First-principles data

crystal	symmetry	theory	volume [Å³ per atom]	experiment
CoNi3 intermetallic	P6_3/mmc	r²SCAN	10.6	-
scandium chromium tungsten oxide (Sc4Cr5WO24)	Cmm2	r²SCAN	14.3	-
chromium selenide (Cr7Se12)	C2/m	r²SCAN	21.8	-
lithium gallium aluminum oxide (Li4GaAl3O8)	R-3m	r²SCAN	8.1	-
cesium potassium magnesium germanide (Cs11KMg2Ge16)	P2_1	r²SCAN	42.2	-
cesium yttrium telluride (CsY3Te4)	R-3m	r2SCAN+rVV10	33.6	-
orthorhombic PtSi	-	r2SCAN+rVV10	14.9	volume 14.95 Å³/atom (diffraction)
CeTi14Sn4TcO40	P1	r²SCAN	11.1	-
Ir3OsSb3Te2S3	P2_1	r2SCAN+rVV10	19.5	-
Mg3Se2S	Cc	r2SCAN+rVV10	24.8	-
sodium praseodymium telluride (NaPrTe2)	I4_1/amd	r2SCAN+rVV10	33.1	NaPrTe2 (Fd-3m): volume 33.19 Å³/atom (diffraction)
Ba4RuZn	R-3m	r²SCAN	39.6	-
La3Cu3Sb4	I-43d	r²SCAN	24.2	-
potassium bismuth protactinium oxide (K2BiPaO6)	Fm-3m	GGA-PBEsol	15.4	-
Zr2AlSi	Amm2	r²SCAN	18.8	-
cesium gallium antimonide (CsGaSb2)	P4_2/mnm	r2SCAN+rVV10	35.9	-
yttrium hafnium nitride (Y4HfN5)	I4	r²SCAN	13.9	-
rubidium yttrium copper sulfide (RbY2CuS4)	Cmcm	r²SCAN	23.4	-
CsSc7Ir4Pt4Al3Te2	Pmmm	r²SCAN	20.4	-
rubidium chromium telluride (RbCrTe2)	R-3m	r2SCAN+rVV10	30.5	-
Ba2WRe2O12	C2/c	GGA-PBEsol	17.7	-
Mo5O2S8	Cmcm	r²SCAN	18.1	-
lanthanum niobium oxide (LaNb3O9)	Pmma	GGA-PBEsol	13.9	-
Cu2Pd8GaRh2Te20Cl3	P-3m1	r2SCAN+rVV10	26.1	-
niobium indium boride (Nb2InB3)	Cmmm	r²SCAN	12.7	-
MgGeO3	Pnma	r2SCAN+rVV10	10.7	MgGeO3 (C2/c): volume 10.88 Å³/atom (293 K, diffraction)
hafnium oxide (HfO2)	P6_3/mmc	HSE06+D3	12.5	HfO2 (P21/c): volume 11.53 Å³/atom (diffraction)
TaSbO4	Pna2_1	r²SCAN	13.6	TaSbO4 (Pnna): volume 13.37 Å³/atom (diffraction)
AlTiTeSe2Cl	P-3m1	r2SCAN+D4	26.0	-
B3AsO6	Cc	r2SCAN+rVV10	11.6	-
cadmium titanium nitride (Cd2Ti4N3)	P-6m2	r²SCAN	12.7	-
CuCd2MnS4	I-42m	r²SCAN	22.0	-